AlSn (P$\bar{6}$m2), -4.5% uniaxial strain along [0001], other dimensions held
functional: DFT-LDA
lowest optical phonon at the zone centre (negative if imaginary): 140.1 cm⁻¹

cubic strontium chloride
functional: DFT (PBE)
density: 3.010 g/cm³
mean distance to the nearest neighbour: 3.051 Å
lattice constant a: 7.046 Å
mean distance from the Cl site to its 4 nearest neighbours: 3.051 Å
measured: density = 3.094 g/cm³, a = 6.971 Å (diffraction)

Pt$_2$GeSi (Pmc2$_1$)
functional: DFT (PBEsol)
lowest optical phonon at the zone centre (negative if imaginary): 16.52 cm⁻¹

TiTaNbC$_3$ (I4mm), +1% uniaxial strain along [110], other dimensions held
functional: r²SCAN+rVV10
density of states within about 0.2 eV of the Fermi level: 0.319 states/eV per atom

CdHgSe$_2$ (P3m1), +1.5% uniaxial strain along [1-100], other dimensions held
functional: PET-OMat-S (machine-learned potential)
energy relative to the unstrained cell: 1.314 meV/atom
uniaxial stress, positive in tension: 0.916 GPa

Li$_4$In$_2$GaAs (R$\bar{3}$m), +1.6% uniaxial strain along [11-20], other dimensions held
functional: DFT (PBEsol)
density of states within about 0.2 eV of the Fermi level: 0.292 states/eV per atom
energy relative to the unstrained cell: 0.843 meV/atom
uniaxial stress, positive in tension: 1.137 GPa

Co$_2$GeSi (P2$_1$), -1% uniaxial strain along [010]
functional: CHGNet 0.3.0 (machine-learned potential)
volume: 11.6 Å³/atom

Hf$_2$GeSiO$_8$ (I$\bar{4}$m2)
functional: DFT (PBE)
formation energy: -2.89 eV/atom

VCoNiSi3 (R3m), +1.2% uniaxial strain along [0001]
functional: r2SCAN meta-GGA
density of states within about 0.4 eV of the Fermi level: 0.485 states/eV per atom
energy relative to the unstrained cell: 1.643 meV/atom
uniaxial stress, positive in tension: 3.343 GPa

ZrSiC2 (P3m1), -0.8% biaxial strain in the (0001) plane
functional: DFT (PBEsol)
remark: doubtful
mean electronic relative permittivity: 15.90
long-wavelength refractive index (mean over directions): 3.988

Ta$_4$Ag (I4/mmm)
functional: DFT (PBE)
remark: doubtful: it includes the strain energy of another functional's geometry
formation energy: 0.21 eV/atom

ZrSi$_2$CGe$_2$ (Imm2)
functional: r2SCAN meta-GGA
remark: doubtful
density of states within about 0.2 eV of the Fermi level: 0.275 states/eV per atom

Ba$_2$TiSnO$_6$ (P4/mmm)
functional: PET-OMAD-S (machine-learned potential)
volume: 13.3 Å³/atom

Bi$_2$CoAlO$_6$ (P4/mmm)
functional: DFT (PBE)
net magnetic moment: 0.06 μB/atom

germanium (Ge) (Ia$\bar{3}$), at 4 GPa
functional: Tersoff (force field)
remark: without LO-TO splitting
highest zone-center phonon frequency: 313 cm-1
measured: Ge (Fd-3m): highest zone-centre phonon = 300 cm⁻¹ (at room temperature, by Raman spectroscopy, on intrinsic Ge)

HfTa2MoC4 (R3m)
functional: PET-MAD-S 1.6 (machine-learned potential)
elastic constant C44: 203.9 GPa
Poisson's ratio (Hill average): 0.257
longitudinal speed of sound in a polycrystal: 5.979 km/s
transverse speed of sound in a polycrystal: 3.420 km/s
elastic Debye temperature: 505.9 K

NaCl-type lithium bromide
functional: DFT (PBE)
density: 3.451 g/cm³
mean distance to the nearest neighbour: 2.754 Å
lattice constant a: 5.508 Å
mean distance from the Br site to its 6 nearest neighbours: 2.754 Å
measured: density = 3.47 g/cm³ (rock salt, 295 K, X-ray density), a = 5.5 Å (rock-salt, powder X-ray diffraction)

zirconium titanate (ZrTiO$_4$) (P2/c), +2.4% biaxial strain in the (001) plane
functional: rigid-ion Morse (force field)
volume: 13.1 Å³/atom

L12 PtCu$_3$
functional: WC
density of states within about 0.2 eV of the Fermi level: 0.458 states/eV per atom

Fe$_2$IrPd (P4/mmm)
functional: RPBE
theoretical band gap: 0.00 eV

V2Si3C5 (P3m1)
functional: DFT (PBEsol)
density: 3.789 g/cm³
mean distance to the nearest neighbour: 1.898 Å
lattice constant a: 3.097 Å
lattice constant c: 12.99 Å
mean distance from the V site to its 4 nearest neighbours: 1.951 Å

WNbS$_2$Se$_2$ (P3m1), -3% biaxial strain in the (0001) plane
functional: PBE+D3(BJ)
strain normal to the (0001) plane: 1.125 %

RhAl$_5$ (Amm2), +3% uniaxial strain along [010], other dimensions held
functional: PW91
density of states within about 0.2 eV of the Fermi level: 0.396 states/eV per atom

BiMnNi$_2$O$_6$ (R3)
functional: PBE+U
largest spin moment on one atom: 3.130 μB

copper gallium oxide (CuGaO$_2$) (Cmc2$_1$), at 2.5 GPa
functional: revTPSS
volume: 11.3 Å³/atom
measured: CuGaO2 (R-3m) at ambient pressure: volume = 11.32 Å³/atom (diffraction)

LaLuGeI$_2$, 2D form
functional: DFT (PBEsol)
remark: doubtful: the gap is so narrow that the bands may be inverted
hole mass (harmonic mean over directions): 0.424 m_e

WSSe, 2D form, -1% biaxial strain in its plane
functional: GFN1-xTB (tight binding)
remark: without LO-TO splitting
highest zone-center phonon frequency: 427 cm-1

TiMoTe$_4$ (P$\bar{6}$m2)
functional: DFT-LDA
remark: doubtful: it includes the strain energy of another functional's geometry
formation energy: -0.40 eV/atom

Hg$_2$ZnS$_2$Se (P3m1), on the lattice of Cd2ZnS2Se
functional: HSE06 hybrid DFT
theoretical smallest direct gap: 0.494 eV

ScBiFe2O6 (R3)
functional: DFT (PBEsol)
formation energy: -1.81 eV/atom

In2PAs (Cm), -0.8% biaxial strain in the (001) plane
functional: CHGNet 0.3.0 (machine-learned potential)
volume: 27.9 Å³/atom

Mn$_5$FeSn$_2$ (Amm2)
functional: DFT-LDA
net magnetic moment: 1.48 μB/atom